First-principles data

[rev-vdW-DF2] GdB6 [Pm-3m] (remark: in its own antiferromagnetic order): net magnetic moment = 0.00 μB/atom
[HSE06 hybrid DFT] tolbachite (CuCl2) (remark: in its own antiferromagnetic order): net magnetic moment = 0.00 μB/atom
[HSE06 hybrid DFT] mullite-type BiMn2O5 (remark: in its own antiferromagnetic order): net magnetic moment = 0.00 μB/atom
[vdW-DF2] GaNb4S8 [F-43m]: net magnetic moment = 0.00 μB/atom
[vdW-DF2] hexagonal Laves phase GdRu2: net magnetic moment = 2.25 μB/atom; vs measured: saturation moment per atom = 2.1 μB (MgZn2 type, 0 K)
[revTPSS] α-USi2 (remark: in its own antiferromagnetic order): net magnetic moment = 0.00 μB/atom
[r2SCAN+D4] ε-FeSi [P213] (remark: in its own antiferromagnetic order): net magnetic moment = 0.00 μB/atom; vs measured: FeSi (phase not stated): saturation moment per atom = 0.1 μB (5 K, disordered alloy, per Fe atom, magnetisation measurements)
[rev-vdW-DF2] CsCeCdSe3 [Cmcm]: net magnetic moment = 0.17 μB/atom
[r2SCAN+U+rVV10] MoI2 [Cmce]: net magnetic moment = 0.00 μB/atom
[DFT (PBEsol)] cubic elpasolite Cs2KMnF6: net magnetic moment = 0.40 μB/atom
[optB88-vdW] anti-NiAs-type CrH: net magnetic moment = 0.00 μB/atom
[DFT (PBE)] Magnéli phase V5O9 [P-1]: net magnetic moment = 0.50 μB/atom
[B3LYP] Eu3Sb4S9 [Pnma] (remark: it relaxed far from the starting structure): net magnetic moment = 1.31 μB/atom
[r2SCAN0] trirutile-type NiTa2O6 (remark: in its own antiferromagnetic order): net magnetic moment = 0.00 μB/atom
[BLYP] Ce3Ga3Ge2O10S3 [P-62c]: net magnetic moment = 0.14 μB/atom
[r2SCANh] MnB4 [P21/c] (remark: in its own antiferromagnetic order): net magnetic moment = 0.00 μB/atom
[vdW-DF-cx] A-type Ce2O3: net magnetic moment = 0.40 μB/atom
[rVV10] Heusler Ru2MnGa [Fm-3m] (remark: in its own antiferromagnetic order): net magnetic moment = 0.00 μB/atom
[DFT (PBEsol)] TiB [Pnma]: net magnetic moment = 0.00 μB/atom
[DFT-LDA] hcp Tb [P63/mmc] (remark: 4f moments left out): net magnetic moment = 0.00 μB/atom; vs measured: saturation moment per atom = 9.34 μB (magnetization)
[BLYP] full-Heusler Co2FeGe: net magnetic moment = 1.41 μB/atom; vs measured: saturation moment per atom = 1.525 μB (polycrystal, magnetometry)
[SCAN] Ir3Ge7-type Mo3Sb7: net magnetic moment = 0.00 μB/atom
[B3LYP] perovskite KCoF3 [Pm-3m] (remark: in its own antiferromagnetic order): net magnetic moment = 0.00 μB/atom
[PBE+U] MoF5 [C2/m] (remark: it relaxed far from the starting structure): net magnetic moment = 0.00 μB/atom